First-principles data

tetragonal Bi2MoO6 in P42/mnm by DFT-r2SCAN (remark: has imaginary modes; without LO-TO splitting) → highest optical phonon frequency at Γ 761 cm^-1; vs measured: Bi2MoO6 (gamma, Pca21): highest zone-centre phonon = 853 cm⁻¹ (powder, Raman)
rhombohedral LiRuF6 in R-3 by DFT-r2SCAN (remark: without LO-TO splitting) → highest optical phonon frequency at Γ 663 cm^-1
rhombohedral In2S3 in R-3 by DFT-r2SCAN (remark: without LO-TO splitting) → highest optical phonon frequency at Γ 334 cm^-1; vs measured: In2S3 (tetragonal defect spinel, I41/amd): highest zone-centre phonon = 367 cm⁻¹ (Raman scattering)
cubic Nb3Sb2Te5 in I-43m by DFT-r2SCAN (remark: without LO-TO splitting) → highest optical phonon frequency at Γ 246 cm^-1
baghdadite (Ca3ZrSi2O9) by DFT-r2SCAN (remark: without LO-TO splitting) → highest optical phonon frequency at Γ 1048 cm^-1
β-brass (CuZn) in Pm-3m by DFT-r2SCAN (remark: without LO-TO splitting) → highest optical phonon frequency at Γ 208 cm^-1
MgZrTeO6 in P-31c by DFT-r2SCAN (remark: without LO-TO splitting) → highest optical phonon frequency at Γ 695 cm^-1
Ba3Ge2B6O16 in P-1 by DFT-r2SCAN (remark: without LO-TO splitting) → highest optical phonon frequency at Γ 1372 cm^-1
trigonal MgFeIrO6 in P-31c by r²SCAN+U (remark: without LO-TO splitting) → highest optical phonon frequency at Γ 740 cm^-1
TiO(SO4) in C2/c by DFT-r2SCAN (remark: has imaginary modes; without LO-TO splitting) → highest optical phonon frequency at Γ 1282 cm^-1
rhombohedral Ca3Y3AgS8 in R-3m by DFT-r2SCAN (remark: without LO-TO splitting) → highest optical phonon frequency at Γ 302 cm^-1
triclinic SrPdVO5 in P-1 by DFT-r2SCAN (remark: without LO-TO splitting) → highest optical phonon frequency at Γ 904 cm^-1
stannite-type Cu2FeGeS4 by DFT-r2SCAN (remark: without LO-TO splitting) → highest optical phonon frequency at Γ 360 cm^-1
CuRhF5 in C2/c by r²SCAN+rVV10 (remark: has imaginary modes; without LO-TO splitting) → highest optical phonon frequency at Γ 581 cm^-1
monoclinic C6H18Cl4MnN2 in P21/c by r²SCAN+rVV10 (remark: has imaginary modes; without LO-TO splitting) → highest optical phonon frequency at Γ 3267 cm^-1
hexagonal Ti2Si in P-62m by DFT-r2SCAN (remark: without LO-TO splitting) → highest optical phonon frequency at Γ 468 cm^-1